1. AlLiC in Fddd: r²SCAN clamped-ion permittivity ε_∞ computed with the r2SCAN functional 6.73
2. AlGaBeGeN4 in Pc: r²SCAN clamped-ion permittivity ε_∞ computed with the r2SCAN functional 4.83
3. SnZnF6 in R-3: r²SCAN clamped-ion permittivity ε_∞ computed with the r2SCAN functional 2.25
4. Cu2MgO4 in I41/a: r²SCAN clamped-ion permittivity ε_∞ computed with the r2SCAN functional 9.08
5. ordered CdTe0.0625S0.9375 in Im-3m: r²SCAN clamped-ion permittivity ε_∞ computed with the r2SCAN functional 8.18
6. Sn2Ga11In12P23 in Pmm2: r²SCAN clamped-ion permittivity ε_∞ computed with the r2SCAN functional 10.84
7. β-cristobalite-like CO2: r²SCAN clamped-ion permittivity ε_∞ computed with the r2SCAN functional 3.10
8. WY6O12 in R-3: r²SCAN clamped-ion permittivity ε_∞ computed with the r2SCAN functional 4.21
9. Be4CdTe5 in Pmn21: r²SCAN clamped-ion permittivity ε_∞ computed with the r2SCAN functional 7.14
10. Tl2WO6 in P2/c: r²SCAN clamped-ion permittivity ε_∞ computed with the r2SCAN functional 6.20
11. PbHfO4 in P2/c: r²SCAN clamped-ion permittivity ε_∞ computed with the r2SCAN functional 5.29
12. LiAgScInO4 in P21/m: r²SCAN clamped-ion permittivity ε_∞ computed with the r2SCAN functional 4.58
13. AlBeAgTe3 in P21: r²SCAN clamped-ion permittivity ε_∞ computed with the r2SCAN functional 7.47
14. TaAlO4 in P2/c: r²SCAN clamped-ion permittivity ε_∞ computed with the r2SCAN functional 4.25
15. ZnTe in F-43m: r²SCAN clamped-ion permittivity ε_∞ computed with the r2SCAN functional 7.84 [measured: electronic permittivity 7.28]
16. K3Cu3P2 in R-3m: r²SCAN clamped-ion permittivity ε_∞ computed with the r2SCAN functional 6.94
17. HgY2Se4 in Fd-3m: r²SCAN clamped-ion permittivity ε_∞ computed with the r2SCAN functional 8.77
18. IrAsTe in P213: r²SCAN clamped-ion permittivity ε_∞ computed with the r2SCAN functional 16.89
19. Al2ZnMgGeTe3 in Pc: r²SCAN clamped-ion permittivity ε_∞ computed with the r2SCAN functional 8.24
20. Y2Ge3Te6 in C2/m: r²SCAN clamped-ion permittivity ε_∞ computed with the r2SCAN functional 14.11
21. GaBe2PN4 in I-4: r²SCAN clamped-ion permittivity ε_∞ computed with the r2SCAN functional 4.57
22. Be2Si2C3 in P-4m2: r²SCAN clamped-ion permittivity ε_∞ computed with the r2SCAN functional 6.58
23. Zn3Mg2CuLi4Rb5TeS9 in P1: r²SCAN clamped-ion permittivity ε_∞ computed with the r2SCAN functional 4.14
24. ordered Sn0.25Ge0.25Si0.5 in I-42d: r²SCAN clamped-ion permittivity ε_∞ computed with the r2SCAN functional 14.19
25. Ca2BaLi4Si2N6 in C2/m: r²SCAN clamped-ion permittivity ε_∞ computed with the r2SCAN functional 4.81
26. Si39BC39As in P1: r²SCAN clamped-ion permittivity ε_∞ computed with the r2SCAN functional 6.76
27. Zn2ZrTiN4 in Pc: r²SCAN clamped-ion permittivity ε_∞ computed with the r2SCAN functional 8.87
28. ScSbS3 in R-3: r²SCAN clamped-ion permittivity ε_∞ computed with the r2SCAN functional 10.47
29. BiLa3O4Se3 in Amm2: r²SCAN clamped-ion permittivity ε_∞ computed with the r2SCAN functional 7.77
30. MgThSbN in P4/nmm: r²SCAN clamped-ion permittivity ε_∞ computed with the r2SCAN functional 10.51
31. AlLiSiO4 in I-4: r²SCAN clamped-ion permittivity ε_∞ computed with the r2SCAN functional 2.47
32. ZrSnS3 in Pnma: r²SCAN clamped-ion permittivity ε_∞ computed with the r2SCAN functional 8.49